We ran HSE on titania (TiO$_{2}$) in P4$_{2}$/nmc (on the lattice of HfO2) and found that its calculated E$_{g}$ (direct) is 3.544 eV. Experiment gives unstrained TiO2 (anatase, I41/amd) a smallest direct gap of 3.5 eV.
We ran PBEsol+D3 on zinc sulphide (ZnS) in P3m1 (+2.4% uniaxial strain along [1-100], other dimensions held) and found that its calculated E$_{g}$ (direct) is 2.105 eV. When unstrained ZnS (sphalerite, F-43m) is measured, the band gap is 3.6 eV.
When a sheet of As6SSe4Te4 (on the lattice of Sb6SSe4Te4) is calculated with PBEsol0 (remark: doubtful: a control may not isolate what it is meant to, or may not be quite as described), the calculated E$_{g}$ (direct) is 2.254 eV.
When antimony(III) fluoride (SbF$_{3}$) in Pnma is calculated with HSE06@PBE, the calculated E$_{g}$ (direct) is 6.250 eV.
We ran GW (G0W0@PBE) on SnPtS$_{3}$Se in P3m1 (-2.4% biaxial strain in the (0001) plane, other dimensions held) and found that its calculated E$_{g}$ (direct) is 1.974 eV.
When Cd$_{3}$HgTe$_{4}$ in Cm (-1.5% biaxial strain in the (010) plane, other dimensions held) is calculated with HSE06@PBE, the calculated E$_{g}$ (direct) is 1.099 eV. Experiment gives Cd0.75Hg0.25Te (alloy, F-43m) an optical gap of 1.03 eV (film, electrodeposited, annealed at 300 C, optical absorption).
When hexagonal tungsten(VI) oxide in P6/mmm (at 1.5 GPa) is calculated with HSE, the calculated E$_{g}$ (direct) is 2.496 eV. Experimentally, WO3 (P21/c) at ambient pressure has a smallest direct gap of 3.5 eV (direct optical gap, photoelectrochemical).
We ran PW91 on LaYLu2O6 in Pm and found that its calculated E$_{g}$ (direct) is 3.557 eV.
We ran GFN1-xTB (tight binding) on zinc blende germanium carbide (+1.2% uniaxial strain along [111]) and found that its calculated E$_{g}$ (direct) is 2.889 eV.
We ran GGA-PBEsol on SnSi$_{2}$O$_{6}$ in C222 (at 2 GPa) and found that its calculated E$_{g}$ (direct) is 3.363 eV.
When SrCaTi2O6 in I-42m is calculated with PBE0, the calculated E$_{g}$ (direct) is 4.500 eV.
When Ca$_{4}$ZnO$_{5}$ in I4/mmm is calculated with r²SCAN, the calculated E$_{g}$ (direct) is 3.408 eV.
We ran HSE06@PBE on cubic rubidium lead triiodide and found that its calculated E$_{g}$ (direct) is 1.550 eV.
We ran GW (G0W0@PBE) on Ga2Al2SbAs3 in Fmm2 (at 4 GPa) and found that its calculated E$_{g}$ (direct) is 1.481 eV.
We ran B3PW91 on TiGeO$_{4}$ in F-43m (at 3 GPa) and found that its calculated E$_{g}$ (direct) is 6.657 eV.
We ran r²SCAN on wurtzite magnesia in P6$_{3}$mc (+2.4% uniaxial strain along [0001], other dimensions held) and found that its calculated E$_{g}$ (direct) is 4.173 eV. Measurements on unstrained MgO (Fm-3m) find a band gap of 7.6 eV.
We ran PBE+D3 on BaSr3F8 in C2/m and found that its calculated E$_{g}$ (direct) is 6.688 eV.
We ran HSE on Sn4PtS10 in P-3m1 (on the lattice of Sn4PtSe10) and found that its calculated E$_{g}$ (direct) is 1.507 eV.
We ran GW (G0W0@PBE) on ScCu2GaO4 in P-3m1 and found that its calculated E$_{g}$ (direct) is 2.536 eV.
When B$_{12}$PbSn in P4/mmm (at 6 GPa) is calculated with HSE06@PBE, the calculated E$_{g}$ (direct) is 1.406 eV.
When magnesium metagermanate (MgGeO$_{3}$) in C2/m (on the lattice of MgSiO3) is calculated with optB88-vdW, the calculated E$_{g}$ (direct) is 3.141 eV. In experiments on unstrained MgGeO3 (Pbca), the optical gap is 5.68 eV (polycrystal, 295 K, diffuse reflectance).
We ran HSE on HZO (HfZrO$_{4}$) in R-3m and found that its calculated E$_{g}$ (direct) is 5.212 eV.
When Ba$_{2}$ScNbO$_{6}$ in Amm2 is calculated with GGA-PBE, the calculated E$_{g}$ (direct) is 1.559 eV.
We ran HSE06@PBE on CdSnO3 in C2/m (+2.4% biaxial strain in the (100) plane) and found that its calculated E$_{g}$ (direct) is 2.319 eV. When unstrained CdSnO3 (Pnma) is measured, the band gap is 3.0 eV (powder).
We ran HSE06@PBE on a two-dimensional crystal of molybdenum disulphide (MoS$_{2}$) (-1.6% biaxial strain in its plane) and found that its calculated E$_{g}$ (direct) is 2.573 eV.
We ran PBE+D3 on In2Al5P7 in I-4m2 (on the lattice of In2Al5As7) and found that its calculated E$_{g}$ (direct) is 1.442 eV.
When Cs$_{2}$Pt$_{3}$S$_{2}$Se$_{2}$ in Fmm2 (-1% biaxial strain in the (001) plane) is calculated with GGA-PBEsol, the calculated E$_{g}$ (direct) is 1.440 eV.
We ran HSE on NaCuBr$_{2}$ in R-3m and found that its calculated E$_{g}$ (direct) is 3.122 eV.
When KInF4 in I-4m2 is calculated with B3LYP, the calculated E$_{g}$ (direct) is 6.491 eV.
When YLuO$_{3}$ in I4/mcm is calculated with HSE06@PBE, the calculated E$_{g}$ (direct) is 4.657 eV.
When PtSnS in P2$_{1}$3 (+1.12% shear strain between [110] and [001]) is calculated with HSE06@PBE, the calculated E$_{g}$ (direct) is 1.255 eV.
We ran r²SCAN+SOC on a two-dimensional crystal of BiSbSe$_{3}$ and found that its calculated E$_{g}$ (direct) is 0.952 eV.